Formula  Space group  System  Functional  Calculated smallest direct gap [eV]  experimental value
rock-salt strontium monoselenide (1 1 0)  Fm-3m, #225  t<sub>film</sub> = 13.2 Å  GGA-PBEsol  1.941  bulk SrSe (NaCl type, Fm-3m): smallest direct gap = 4.47 eV (single crystal, 2 K, direct gap at X point)
GaInSeTe  Cm, #8  isolated sheet, number of layers: 1  HSE06@PBE  2.171  -
ordered CdSe<sub>0.5</sub>Te<sub>0.5</sub> (11-20)  P3m1, #156  t<sub>film</sub> = 4.5 Å  RPBE  2.200  -
CdZn3S4  P3m1  -  HSE06@PBE  2.509  Cd0.25Zn0.75S (alloy, P63mc): band gap = 3.2 eV (film, optical absorption)
barium gallium arsenide BaGa<sub>2</sub>As<sub>2</sub>  P2<sub>1</sub>/c, #14  -  GLLB-SC  2.220  -
SrPbTe2  R-3m  (11-20) surface, 7.1 Å film  HSE06@PBE  1.083  -
silicon dioxide  -  (001) slab, approx. thickness 7 Å, S instead of the outermost O  GGA-PBE  2.888  -
AlGaPSb (11-20)  R3m, #160  t<sub>film</sub> = 4.2 Å  GGA-PBE  1.789  -